At the DFT (PBE) level, Ta3Co5B2 (space group #127) shows a formation energy per atom of -0.40 eV/atom.

According to DFT (PBE), CsGeF5 (space group #190) has a formation energy per atom of -2.63 eV/atom.

At the HSE06 hybrid DFT level, Tl3(SeO4)F (space group #215) shows a formation energy per atom of -1.01 eV/atom.

At the r2SCAN meta-GGA level, orthorhombic perovskite BaPbO3 shows a formation energy per atom of -1.92 eV/atom.

According to r2SCAN meta-GGA, V3GeH2 (space group #40) has a formation energy per atom of -0.31 eV/atom.

According to r2SCAN+rVV10, K2BaAs2 (space group #136) has a formation energy per atom of -0.76 eV/atom.

At the DFT (PBEsol) level, KTiF5 (space group #74) shows a formation energy per atom of -3.32 eV/atom.

At the r2SCAN meta-GGA level, Fe2CoRh (space group #225) shows a formation energy per atom of -0.19 eV/atom.

At the r2SCAN meta-GGA level, CoBeSi (space group #129) shows a formation energy per atom of -0.20 eV/atom.

According to r2SCAN meta-GGA, LuBiF6 (space group #174) has a formation energy per atom of -3.47 eV/atom.

According to r2SCAN+D4, Se2S10 (space group C2/m) has a formation energy per atom of 0.03 eV/atom.

According to r2SCAN+U, LiZnCrF6 (space group #149) has a formation energy per atom of -2.91 eV/atom.

At the r2SCAN+rVV10 level, NaTaCl6 (space group #149) shows a formation energy per atom of -1.77 eV/atom. In experiments on NaTaCl6 (phase not stated), the formation enthalpy is -1.6694 eV/atom (single crystal, 298 K).

According to r2SCAN meta-GGA, MnZn (space group #51) has a formation energy per atom of -0.12 eV/atom.

At the HSEsol level, NaLaSe2 (space group #166) shows a formation energy per atom of -1.95 eV/atom.

According to r2SCAN meta-GGA, HgNi2SbTe2 (space group #194) has a formation energy per atom of -0.20 eV/atom.

At the DFT (PBE) level, KI (space group #63) shows a formation energy per atom of -1.45 eV/atom. Experiment gives KI (Fm-3m) a formation enthalpy of -327.65 kJ/mol (298 K).

At the r2SCAN meta-GGA level, Mn2FePd5As (space group #119) shows a formation energy per atom of -0.33 eV/atom.

At the r2SCAN meta-GGA level, K2PdRhF6 (space group #83) shows a formation energy per atom of -2.11 eV/atom.

According to r2SCAN meta-GGA, LaRu3As2 (space group #191) has a formation energy per atom of -0.57 eV/atom.

According to r2SCAN meta-GGA, BaSeS (space group #198) has a formation energy per atom of -1.52 eV/atom.

According to r2SCAN meta-GGA, RbOsO4 (space group #88) has a formation energy per atom of -1.40 eV/atom.

At the r2SCAN meta-GGA level, BaNb2O6 (space group #193) shows a formation energy per atom of -3.12 eV/atom.

At the r2SCAN+U level, Fe5V3O12 (space group #5) shows a formation energy per atom of -1.98 eV/atom.

At the r2SCAN+U level, BaCoO2 (space group P3121) shows a formation energy per atom of -2.09 eV/atom.

According to DFT (PBE), rhombohedral CuFeO2 has a formation energy per atom of -0.90 eV/atom. As measured, it has a formation enthalpy of -512.9 kJ/mol, or -1.329 eV/atom (298 K, Kubaschewski's thermochemical tables).

According to r2SCAN+rVV10, Mg(OH)2 (space group Pmn21) has a formation energy per atom of -1.85 eV/atom. In the lab, Mg(OH)2 (P-3m1) shows a formation enthalpy of -924.8 kJ/mol (298.15 K, assessed experimental reference value).

At the r2SCAN+rVV10 level, KTlAu2I4 (space group #97) shows a formation energy per atom of -0.58 eV/atom.

According to r2SCAN meta-GGA, LiLuPb (space group #216) has a formation energy per atom of -0.33 eV/atom.

At the r2SCAN+U level, LuFe2HfO6 (space group #11) shows a formation energy per atom of -2.83 eV/atom.

At the r2SCAN meta-GGA level, BaAlBO4 (space group #82) shows a formation energy per atom of -2.97 eV/atom.

According to r2SCAN+D4, (NH2S2Cl)2(S2Cl2)(Cl2)2 (space group #5) has a formation energy per atom of -0.19 eV/atom.